r²SCAN+rVV10 run on Ba31Se32 [Amm2] finished: volume = 36.5 Å³/atom
r²SCAN+rVV10 run on SrTeO3 [P21/c] finished: volume = 16.8 Å³/atom; vs experiment: SrTeO3 (C2): volume 17.89 Å³/atom (295 K, diffraction)
r²SCAN+rVV10 run on Ge10Se17F6 [C2] finished: volume = 25.9 Å³/atom
DFT-r2SCAN run on HoPaO4 [P4/mmm] finished: volume = 12.7 Å³/atom
DFT-r2SCAN run on Ac2Si2S7 [Pc] finished: volume = 24.3 Å³/atom
DFT-r2SCAN run on LiBaCu [P4/nmm] finished: volume = 28.1 Å³/atom
DFT-HSE06 run on Zn9GeF20 [C2/m] finished: volume = 12.1 Å³/atom
r²SCAN+U run on Pb2Mn3O8 [C2/m] finished: volume = 13.3 Å³/atom
DFT-r2SCAN run on Mo3ZnSi5 [P6_122] finished: volume = 13.6 Å³/atom
DFT-r2SCAN run on BaThS3 [Pnma] finished: volume = 26.9 Å³/atom
r²SCAN+rVV10 run on (NO)2(S2O7) [C2/c] finished: volume = 12.4 Å³/atom
DFT-r2SCAN run on Rb3SrIO6 [C2/m] finished: volume = 19.2 Å³/atom